DFT results

According to DFT-r2SCAN, SrMn$_{2}$As$_{2}$ (I4/mmm) has a formation enthalpy of -0.92 eV/atom. According to DFT-r2SCAN, the LiRhTiO$_{4}$(110) surface (Imma) has a surface energy σ of 1.21 J/m². At the DFT-r2SCAN level, Fe$_{4}$AlGe (F-43m) shows a mean atomic volume of 13.3 Å³/atom. At the DFT-r2SCAN level, the (111) surface of Y4Pd3Ga16 (P4/mmm) shows a workfunction of 3.93 eV. Experiment gives BaAs2 (Pc) a volume of 28.99 Å³/atom (diffraction). At the r²SCAN+rVV10 level, BaAs$_{2}$ (Pc) shows a mean atomic volume of 29.4 Å³/atom. At the DFT-PBEsol level, glaserite-type K$_{3}$ScV$_{2}$O$_{8}$ shows a computed min. direct gap of 3.22 eV. According to DFT-r2SCAN, CuMg$_{2}$InS$_{4}$ (I-42m) has a B$_{0}$ of 66 GPa. At the r²SCAN, harmonic level, K$_{2}$BaO$_{2}$ (P-3m1) shows a minimum optical phonon frequency at q = 0 (r2SCAN, imaginary given as negative) of 62 cm⁻¹, a highest q = 0 phonon frequency from the analytic part of the r2SCAN dynamical matrix of 344 cm⁻¹, a minimum r2SCAN phonon frequency at cell-doubling zone-boundary points (negative if imaginary) of 12 cm⁻¹, a most negative vibrational frequency with the r2SCAN meta-GGA (0 if all frequencies are real) of 0 cm⁻¹, a r²SCAN maximum phonon frequency ω$_{max}$ of 400 cm⁻¹ and an average phonon frequency ⟨ω⟩ calculated with r2SCAN of 167 cm⁻¹.